According to PBEsol+U, rhombohedral MnO (manganous oxide) (space group R-3m) has a highest spin magnetic moment among all atomic sites of 4.506 Bohr magnetons. In experiments on MnO (R-3m), the ordered moment is 4.45 μB (AF rB1 (rhombohedrally distorted B1), for Mn). At the DFT (PBEsol) level, tetragonal Tl2MnGeTe4 (space group I-42m) (-1.2% equibiaxial strain in (001)) shows a highest spin magnetic moment among all atomic sites of 3.942 Bohr magnetons, a total energy per atom referenced to zero strain of 1.047 meV atom⁻¹ and an average in-plane stress (tensile positive) of -0.491 GPa. According to DFT (PBEsol), a freestanding sheet of VMoO5 (vanadyl molybdate) (uniaxial strain of +2% in the sheet plane, transverse to the shortest primitive vector) (remark: doubtful) has a highest spin magnetic moment among all atomic sites of 0.344 Bohr magnetons. At the DFT (PBE) level, colquiriite-type LiCaCrF6 (ferromagnetic (0001) sheets with alternating magnetization) shows a highest spin magnetic moment among all atomic sites of 2.702 Bohr magnetons. At the HSE06 hybrid DFT level, monoclinic VSnS4 (space group P2/m) (using the VSnSe4 cell parameters) shows a highest spin magnetic moment among all atomic sites of 1.194 Bohr magnetons. At the PBE+U level, orthorhombic HfWTiO6 (space group Imm2) (remark: doubtful: the run may have ended in a false, metastable or unconverged electronic or spin state) shows a highest spin magnetic moment among all atomic sites of 0.439 Bohr magnetons. According to DFT (PBE), BaNi9As5 (space group P63/mmc) has a highest spin magnetic moment among all atomic sites of 0.000 Bohr magnetons. According to HSEsol, orthorhombic FeSnF4 (space group Cmmm) has a highest spin magnetic moment among all atomic sites of 3.743 Bohr magnetons. At the PBE+U level, rhombohedral Sr3InCrO6 (space group R-3c) shows a highest spin magnetic moment among all atomic sites of 2.920 Bohr magnetons. At the HSE06 hybrid DFT level, cubic Cs2NaFeF6 (space group Fm-3m) shows a highest spin magnetic moment among all atomic sites of 4.331 Bohr magnetons. At the r2SCAN meta-GGA level, hexagonal YFO (space group P6_3/mmc) (+4.5% equibiaxial strain in (0001)) (remark: not the ground state) shows a highest spin magnetic moment among all atomic sites of 4.088 Bohr magnetons, a total energy per atom referenced to zero strain of 27.06 meV atom⁻¹ and an average in-plane stress (tensile positive) of 7.059 GPa. According to PBEsol+U, tetragonal SrTi3O6 (space group P4/mmm) has a highest spin magnetic moment among all atomic sites of 1.742 Bohr magnetons. According to r2SCAN meta-GGA, tetragonal Cs3NiF5 (space group P4/mbm) has a highest spin magnetic moment among all atomic sites of 1.720 Bohr magnetons. At the PBEsol+D3 level, B1 gadolinium(III) nitride shows a highest spin magnetic moment among all atomic sites of 7.138 Bohr magnetons. Experiment gives GdN (Fm-3m) an ordered moment of 7 μB (film, 79.4 nm, for Gd, SQUID saturation magnetisation). At the revPBE level, orthorhombic MnNiF4 (space group Cmmm) shows a highest spin magnetic moment among all atomic sites of 4.370 Bohr magnetons. According to WC, rhombohedral BiFeO3 (space group R3c) has a highest spin magnetic moment among all atomic sites of 3.741 Bohr magnetons. Measurements on it find an ordered moment of 3.75 μB (R3c, for Fe).